At the r²SCAN level, Li2Lu2FeO5 (lithium lutetium iron oxide) [P21/m] shows an E_form of -2.75 eV/atom.
According to r²SCAN, intermetallic MnCuAl5 [Cmc21] has a mass per unit volume of 4.09 g cm⁻³, an energy above the convex hull of competing phases of 96 meV atom⁻¹, a cohesive energy per atom of 3.70 eV/atom and a D(EF) of 0.31 per eV per atom.
According to GGA-PBE, Cs2CoSiO4 [Cmc21] has a largest atomic magnetic moment of 2.29 Bohr magnetons, a saturation magnetic polarisation Js of 0.00 T and a magnetic energy difference ΔE = E_other − EFM (lowest-energy other order) of -8 meV per magnetic atom.
In the lab, BaMnSb2 (I4/mmm) shows a volume of 31.22 Å³/atom (diffraction). According to r²SCAN, BaMnSb2 (barium manganese antimonide) [P4/nmm] has a cell volume per atom of 31.0 A^3/atom.
According to GGA-PBE, GdNiO3 [Pnma] has an E_form of -2.13 eV/atom.
At the r²SCAN level, ScPtCu [P4/nmm] shows an energy above the convex hull of competing phases of 38 meV atom⁻¹ and a D(EF) of 0.41 per eV per atom.
At the G0W0 from HSE06 level, rutile-type CoF2 shows a smallest same-spin direct gap from G0W0 on top of HSE06 of 7.10 eV, an exchange splitting of the conduction band minimum from G0W0 on top of HSE06 of 0.00 eV, an Eg (G0W0/HSE06) of 6.99 eV and a splitting between majority- and minority-spin valence band edges in HSE06-based G0W0 of 0.00 eV.
At the r²SCAN level, CaMn4Fe3O12 [Im-3] shows an E_form of -1.99 eV/atom.